DFT results

Compound	Space group	System	Theory	Remark	Calculated band gap [eV]	experimental value
Fe2NiPd3	C2/m	-	rVV10	-	0.00	-
Lu2CCl2	R-3m	at 4.5 GPa	MS1	-	1.02	-
MgO3Zn2	P3m1	+4.5% (0001) biaxial strain, out-of-plane dimension fixed	GGA-PBEsol	-	1.07	MgO3Zn2 (alloy, P63mc): band gap 3.99 eV (film, optical transmission)
Rh4Ta3V	I4/mmm	-	r2SCAN+SOC	-	0.00	-
InSn2Ti6	P-62m	-	DFT-LDA	-	0.00	-
GeS	P21/m	-	r2SCAN+D3(BJ)	doubtful: so small a gap may close between the k-points	0.06	GeS (Pnma): band gap 1.77 eV (298 K)
AlBP2	P3m1	at a pressure of 1.5 GPa	HSE12	-	1.33	-
Al5N2P3	R3m	cell parameters taken from Al5N2As3	GW (G₀W₀@HSE06)	-	1.04	-
Cd5PbSSe5	R3	-	r2SCAN0	-	2.04	-
Te	P3121	applied [0001]–[1-100] shear of +4.5%	HSE03	-	0.56	unstrained Te (P3121): band gap 0.33 eV
Cd2Cl8PdRb2	C2/m	-	HSE06 hybrid DFT	-	3.43	-
LiYS2	P4/mmm	-	B3LYP	-	1.75	-